GdPd2P2 (I4/mmm): theory against experiment

Lattice constant c
- expt.: 9.86 Å (ThCr2Si2-type tetragonal, 300 K, powder XRD)
- expt.: 9.858 Å (ThCr2Si2 type, X-ray powder diffraction)
- calculated, DFT (PBEsol): 9.834 Å
- calculated, DFT (PBE): 9.929 Å

Lattice constant a
- expt.: 4.08 Å (ThCr2Si2-type tetragonal, 300 K, powder XRD)
- expt.: 4.081 Å (ThCr2Si2 type, X-ray powder diffraction)
- calculated, DFT (PBE): 4.124 Å
- calculated, DFT (PBEsol): 4.058 Å